First-principles data

SevenNet-l3i5+D3(BJ) (machine-learned potential) predicts that cubic SrTiO3 in Pm-3m (+0.5% biaxial strain in the (001) plane) has an E_strain of 0.657 meV atom⁻¹ and a mean biaxial stress (tension positive) of 1.735 GPa.

optB88-vdW gives SnGe2Si3N8 in Pm (at 15 GPa) an electron band mass of 0.45 m_e.

MACE-MPA-0 (machine-learned potential) predicts that trigonal NiPdSi in #156 has a lowest zone-center optical phonon frequency (negative if imaginary) of 109.3 cm^-1.

GGA-PBEsol gives a sheet of InGaSe2 (remark: doubtful) an ionization energy of 6.07 eV.

GGA-PBEsol gives RuAg4 in P-1 (remark: not the ground state) a magnetic moment of 0.00 Bohr magnetons per atom.

r2SCAN meta-GGA gives cubic perovskite lead metastannate in #221 an electron band mass of 0.27 m_e.

GGA-PBE gives monoclinic ordered Ge1.5Sn1.5N4 in #6 (-2% uniaxial strain along [001]) a mean atomic volume of 14.7 A^3/atom.

GGA-PBE gives orthorhombic lanthanum gallate in #62 (on the lattice of LaInO3) an average nearest-neighbor distance ⟨dNN⟩ of 2.098 Å and an average of the 6 shortest interatomic distances from the Ga site of 2.166 Å.

HSE06@PBE gives rhombohedral Sb2Se2Te in #166 (-0.5% uniaxial strain along [1-100]) a calculated band-gap energy of 0.44 eV.

r2SCAN meta-GGA gives YVZr2 in P3m1 (on the lattice of YHfZr2) a magnetic moment of 0.57 Bohr magnetons per atom.

Measurements on InAs0.5Sb0.5 (alloy, zinc blende, F-43m) find a band gap of 0.11 eV (film, 5 K, magneto-infrared transmission). DFT-LDA gives tetragonal ordered InAs0.5Sb0.5 in #115 (at 1.5 GPa) a calculated band-gap energy of 0.00 eV.

GFN1-xTB (tight binding) predicts that trigonal ordered Si0.5Ge0.5 in #156 (+0.8% biaxial strain in the (0001) plane) has a mean atomic volume of 23.4 A^3/atom.

r2SCAN+D3(BJ)-ATM predicts that trigonal Al2InP2Sb in #156 (on the lattice of InAl2P2As) (remark: without LO-TO splitting) has a highest phonon wavenumber at q = 0 (without LO–TO splitting) of 478 cm^-1.

DFT-LDA gives Y2NbTe2S in P-3m1 a DOS within ~0.2 eV of EF of 0.793 states/eV per atom.

DFT-LDA predicts that trigonal B2NP in #156 has a G_Hill of 201.3 GPa, a Hill-averaged Young's modulus of 466.3 GPa, an elastic modulus C11 of 486.2 GPa, an elastic modulus C12 of 84.92 GPa and an elastic modulus C13 of 59.90 GPa.

GGA-PBE predicts that Cu3Au-type Au3Pd (remark: doubtful) has an average Fermi velocity of 9.215 10⁵ m/s.

EAM (force field) gives tetragonal Al5Ni3 in #123 (+2% biaxial strain in the (001) plane, other dimensions held) (remark: doubtful: it relaxed to a cell whose proportions differ from the given one's by over 8%) an E_strain of 8.431 meV atom⁻¹ and a mean biaxial stress (tension positive) of 5.221 GPa.

PET-MAD-S 1.6 (machine-learned potential) gives CsCl-type CoGa (-1.5% biaxial strain in the (001) plane) a lowest zone-center optical phonon frequency (negative if imaginary) of 248.0 cm^-1.

r2SCAN meta-GGA predicts that orthorhombic Al5InP6 in #25 has a lowest zone-center optical phonon frequency (negative if imaginary) of 71.37 cm^-1, an average ε∞ of 7.658 and a n_avg (long-wavelength limit, mean over directions) of 2.767.

GGA-PBE predicts that GeSb2Te4 in I-4m2 has a mean atomic volume of 32.4 A^3/atom.

In the lab, unstrained GaN (F-43m) shows a highest zone-centre phonon of 552 cm⁻¹. r2SCAN meta-GGA gives cubic gallium nitride (+2% biaxial strain in the (001) plane) (remark: without LO-TO splitting) a highest phonon wavenumber at q = 0 (without LO–TO splitting) of 535 cm^-1.

CHGNet 0.3.0+D3(BJ) (machine-learned potential) gives tetragonal MgO6Sn5 in #99 (-1.5% biaxial strain in the (001) plane) a mean atomic volume of 16.4 A^3/atom.

r2SCAN meta-GGA predicts that a 2D sheet of Sb2Se2SnTe2 (+1.6% uniaxial strain along a shortest lattice vector) (remark: doubtful) has an ionization energy of 4.67 eV.

GGA-PBE gives AgTa3O8 in Pmmn an electron band mass of 1.12 m_e.